- orthorhombic HfSi (hafnium monosilicide) (Cmmm, #65): r2SCAN atomic volume 17.5 Å^3/atom; vs expt.: HfSi (Pnma): volume = 16.97 Å³/atom (diffraction)
- rhombohedral MoWS3Se (R3m, #160): rev-vdW-DF2 atomic volume 18.5 Å^3/atom
- InLaPd2 (R-3m): r2SCAN-L atomic volume 22.5 Å^3/atom; vs expt.: InLaPd2 (P63/mmc): volume = 21.84 Å³/atom (293 K, diffraction)
- In2Sn7 (P-31m), -0.5% biaxial strain in the (0001) plane: PET-OMAD-S (machine-learned potential) atomic volume 26.0 Å^3/atom
- PdAu2Sn4 (R-3m): SevenNet-l3i5 (machine-learned potential) atomic volume 23.8 Å^3/atom
- cubic RaCaScPO6 (F-43m, #216): r2SCAN atomic volume 11.7 Å^3/atom
- AgAu5P (P4/mmm): PBEsol atomic volume 17.3 Å^3/atom
- β-tungsten: EAM (force field) atomic volume 15.2 Å^3/atom; vs expt.: volume = 16.42 Å³/atom (diffraction)
- cubic HfPdAgAl (P-43m, #215): r2SCAN atomic volume 17.0 Å^3/atom
- rhombohedral CdSnSe (R3m, #160): PBEsol atomic volume 29.7 Å^3/atom
- rhombohedral Nb4W2CoNi (R-3m, #166), +1% biaxial strain in the (0001) plane: r2SCAN atomic volume 16.0 Å^3/atom
- trigonal NbVBr6 (P-31m, #162): rev-vdW-DF2 atomic volume 27.9 Å^3/atom
- monoclinic Si2SO3 (C2, #5), C2 order with 38% unlike pairs: r2SCAN atomic volume 16.0 Å^3/atom
- orthorhombic Cu2ZnGeTe4 (Aem2, #39): r2SCAN atomic volume 27.4 Å^3/atom
- rhombohedral Sn2Ge2Si3 (R3m, #160), +1.6% biaxial strain in the (0001) plane: GFN1-xTB (tight binding) atomic volume 26.0 Å^3/atom
- Pt5Cu (P4/mmm): PBEsol atomic volume 14.4 Å^3/atom